Computed values

formula; symmetry; case; experimental value; theory; remark; result
Zn2Mg3O5; Immm, #71; -; -; PBE; -; computed VBM–CBM gap 2.49 eV
InAuTe2; R3m, #160; -; -; PBE; -; "electronic DOS in a window of about ±0.2 eV centered on the Fermi energy 0.239 states/eV per atom; mean carrier speed at the Fermi energy 3.957 10⁵ m/s"
rhombohedral germanium monoselenide; -; 2D slab, 2-layer slab; GeSe (orthorhombic layered, Pnma): ionisation energy 5.48 eV (XPS); HSE06@PBE; doubtful; ionization energy 5.81 eV
2H-silicon carbide; -; neutral vacant C site (VC), +1.5% biaxial (0001) strain, 36-atom supercell, C-rich conditions; -; SevenNet-0 (machine-learned potential); -; formation enthalpy 3.21 eV
Lu3YO3S3; Pm, #6; -; -; r2SCAN; doubtful: it includes the strain energy of another functional's geometry; ΔH_mix relative to Y4O3S3 (Pm) and Lu4O3S3 (Pm) -0.505 meV atom⁻¹
Mo3Ta2HfC6; Pm, #6; -; -; PBEsol; -; "a-axis length 5.408 angstrom; b-axis lattice constant 3.119 angstrom; c 7.650 angstrom; density 11.59 g/cc; mean nearest-neighbour (NN) spacing 2.168 angstrom; lattice angle β of the conventional cell 90.43 deg"
ZrHfSe2Te2; Cm, #8; 2D slab, 1-layer slab; -; LDA; -; E_vac − E_F 5.10 eV
CuAgCl2; P3m1, #156; (11-20)-oriented surface, film 3.9 angstroms in thickness; -; HSEsol; -; computed VBM–CBM gap 2.96 eV
Tl2Au; I4/mcm, #140; Pb-on-Tl substitution (PbTl), 6.25% Pb-doped; -; PBE; -; "a-axis length 7.490 angstrom; c 5.710 angstrom; average nearest-neighbor distance at the 15-coordinate dopant site 3.575 angstrom; relative variation of the volume per atom -0.113 %"
AlGa7As8; Pm, #6; -; -; r2SCAN; -; "a-axis length 6.586 angstrom; b-axis lattice constant 7.995 angstrom; c 6.918 angstrom"
PtPBr; P3m1, #156; neutral vacant P site (VP), 27-atom supercell, referenced to the pure elements; -; rev-vdW-DF2; -; formation enthalpy 2.09 eV
Al2Ga4As5Sb; Pm, #6; Te-on-Sb substitution (TeSb), sublattice concentration 1/4; -; LDA; -; computed electronic gap between occupied and empty levels 0.000 eV
MoSeTe; P21/m, #11; 2D slab, 2-layer slab; -; LDA; -; E_vac − E_F 4.93 eV
Ag3Na5O4; I4/mmm; neutral Na vacancy (10-fold site), 24-atom cell, from the pure elements; -; PET-OMat-S (machine-learned potential); -; formation enthalpy 1.88 eV
Al3GaPAs3; R3m, #160; (11-20)-oriented surface, film 10.0 angstroms in thickness; -; PBE+D3(BJ); -; electron affinity χ 4.31 eV
HgCdTe2; P4/mmm, #123; -; -; PBEsol; doubtful: it includes the strain energy of another functional's geometry; ΔH_mix relative to CdTe (Fm-3m) and HgTe (Fm-3m) 0.650 meV atom⁻¹
NiPtMn2; Pmmm, #47; -; -; LDA; doubtful; E_form -0.05 eV per atom
Sn3ZrS8; C2/m, #12; -; -; r²SCAN+rVV10; doubtful: it includes the strain energy of another functional's geometry; E_form -0.88 eV per atom
W2VSi4Ge2; Cm, #8; -; -; PBEsol; -; "average distance from Si to its 10 nearest neighbors 2.629 angstrom; average distance from Ge to its 10 nearest neighbors 2.640 angstrom"
Pb4SnSeTe4; Imm2; (100) surface, 9.1 Å film; -; HSE06; -; computed VBM–CBM gap 1.16 eV
CaLiP; P31m, #157; Zn-on-Li substitution (ZnLi), sublattice concentration 1/9; -; r2SCAN; -; substitution energy E_sub 2.03 eV
TiPdSi2; P21/m; (010) surface, 7.1 Å film; -; PBE; -; surface energy 1.35 J/m2
SrCu2Sb2; P4/nmm; neutral Cu vacancy (4-fold site), 30-atom cell; -; r2SCAN; -; electronic DOS in a window of about ±0.4 eV centered on the Fermi energy 0.304 states/eV per atom
γ-titanium aluminide; -; (110)-oriented surface, film 8.0 angstroms in thickness; -; PBE; -; E_vac − E_F 4.05 eV